Computed values

## Au2ThF8 (space group P-1)
HSE06 results
calculated band gap: 3.18 eV

## MgZrN2 (space group P3m1)
DD-RSH-CAM with spin-orbit coupling results
calculated band gap: 3.62 eV

## CaH2P2O7 (calcium dihydrogen diphosphate) (space group C2/c)
HSE06 results
calculated band gap: 7.76 eV

## Hf2ZnN (space group P63/mmc)
r²SCAN+rVV10 results
calculated band gap: 0.00 eV

## Ag2Ta4O11 (space group R-3c)
HSE06 results
calculated band gap: 4.15 eV
experiment: band gap = 3.9 eV (powder)

## Ca2Cu3Ga6 (space group P-62m)
r²SCAN-L results
calculated band gap: 0.00 eV

## Na2HgGeO4 (space group I-4)
HSE06 results
calculated band gap: 2.94 eV

## InGeSe3 (space group R-3)
G0W0 with spin-orbit coupling results
calculated band gap: 1.58 eV

## Sr3AlN3 (space group P63/m)
HSE06 results
calculated band gap: 1.41 eV

## Ho4MgS7 (space group C2/m)
HSE06 results
remark: 4f levels left out
calculated band gap: 1.65 eV

## orthorhombic iron ditelluride
r2SCAN results
calculated band gap: 0.43 eV
experiment: band gap = 0.92 eV (marcasite, polycrystal, thermal gap, from data above 600 K)

## SrTaN2 (space group R-3m)
r2SCAN results
calculated band gap: 0.00 eV

## ordered In0.875Al0.125P (space group F-43m)
HSE06 results
calculated band gap: 1.70 eV

## CdZn2S3 (space group Cc)
HSE06 results
calculated band gap: 2.82 eV

## SiSe (silicon monoselenide) (space group P21/c)
HSE06 results
calculated band gap: 1.00 eV

## CsCrO3F (caesium fluorochromate) (space group Cc)
HSE06 results
calculated band gap: 4.44 eV

## MgZr4N5 (space group R-3m)
r2SCAN results
calculated band gap: 0.00 eV

## Sc2SnP (space group P63/mmc)
r2SCAN results
calculated band gap: 0.00 eV

## Ag2ZnSiO4 (space group Pc)
r²SCAN+rVV10 results
calculated band gap: 1.01 eV

## Mg2Sn3O8 (space group P63mc)
r²SCAN+U results
calculated band gap: 2.89 eV

## LaMgNi2Ge2 (space group P-3m1)
r2SCAN results
calculated band gap: 0.00 eV

## InVO4 (indium orthovanadate) (space group Cmcm), start: r²SCAN
GW (G0W0 from r²SCAN) results
calculated band gap: 5.37 eV

## ordered Mg0.8Zn0.2Se (space group R3m)
HSE06 results
calculated band gap: 2.97 eV

## chalcopyrite cadmium germanium diphosphide (space group I-42d), start: r²SCAN
GW (G0W0 from r²SCAN) results
calculated band gap: 1.86 eV
experiment: band gap = 1.8 eV (chalcopyrite, 298 K)